Bulk modulus: theory against experiment

HoVO4 (I41/amd)
- calculated, HSE: 143 GPa
- calculated, B3LYP: 136 GPa
- calculated, revTPSS: 137 GPa
- calculated, GGA-PBEsol: 145 GPa
- calculated, SCAN: 149 GPa
- calculated, optB88-vdW: 141 GPa
- calculated, MS2: 145 GPa
- calculated, BEEF-vdW: 126 GPa
- lab: 143 GPa (powder, high-pressure X-ray diffraction in argon)

pyrochlore Sm2Zr2O7
- calculated, r²SCAN: 178 GPa
- lab: 173 GPa (ultrasonic pulse-echo)

NiO (R-3m)
- calculated, DFT-LDA: 253.1 GPa
- calculated, PBE+U: 196.9 GPa
- calculated, GGA-PBE: 195.1 GPa
- calculated, r²SCAN: 218.6 GPa
- calculated, MACE-MPA-0 (machine-learned potential): 199.2 GPa
- calculated, GGA-PBEsol: 223.8 GPa
- calculated, AM05: 224.2 GPa
- calculated, CHGNet 0.3.0 (machine-learned potential): 136.8 GPa
- lab: 173.7 GPa (298 K, Voigt-Reuss-Hill average of measured pseudocubic elastic constants)

AlPO4 (Cmcm)
- calculated, SevenNet-l3i5+D3(BJ) (machine-learned potential): 124.1 GPa
- calculated, r2SCAN+rVV10: 140 GPa
- calculated, PET-OMAD-S (machine-learned potential): 120.3 GPa
- calculated, HSE: 130 GPa
- calculated, GGA-PBEsol: 127.1 GPa
- calculated, r²SCAN: 135 GPa
- lab: 118 GPa

rutile RuO2
- calculated, GGA-PBE: 256 GPa
- calculated, DFT-LDA: 311.4 GPa
- calculated, GFN1-xTB (tight binding): 172.1 GPa
- calculated, WC: 287.4 GPa
- calculated, PET-OMat-S (machine-learned potential): 258 GPa
- calculated, GGA-PBEsol: 284.8 GPa
- calculated, r²SCAN: 264 GPa
- calculated, HSE: 302.4 GPa
- lab: 270 GPa (rutile, K' assumed 4)

c-BP
- calculated, DFT-LDA: 174.5 GPa
- calculated, revPBE: 157 GPa
- calculated, HSE: 174 GPa
- calculated, r2SCANh: 173 GPa
- calculated, PBE0: 175 GPa
- calculated, r²SCAN: 169 GPa
- calculated, GGA-PBEsol: 169.2 GPa
- calculated, GGA-PBE: 161.8 GPa
- lab: 172 GPa
- lab: 173 GPa (zinc blende, elastic measurements)
- lab: 174 GPa (zinc blende, powder, 300 K, XRD in diamond anvil cell)
- lab: 165 GPa (cubic)

rhombohedral Pb3(PO4)2
- calculated, r2SCAN+rVV10: 83.2 GPa
- lab: 43.93 GPa (trigonal high-pressure phase, 298 K, fit to data at 1.8-6 GPa, extrapolated to zero pressure, compression)

La4Ni3O8 (I4/mmm)
- calculated, r2SCAN+rVV10: 154 GPa
- calculated, r2SCAN+U: 142 GPa
- lab: 134 GPa (synchrotron powder XRD in a diamond anvil cell)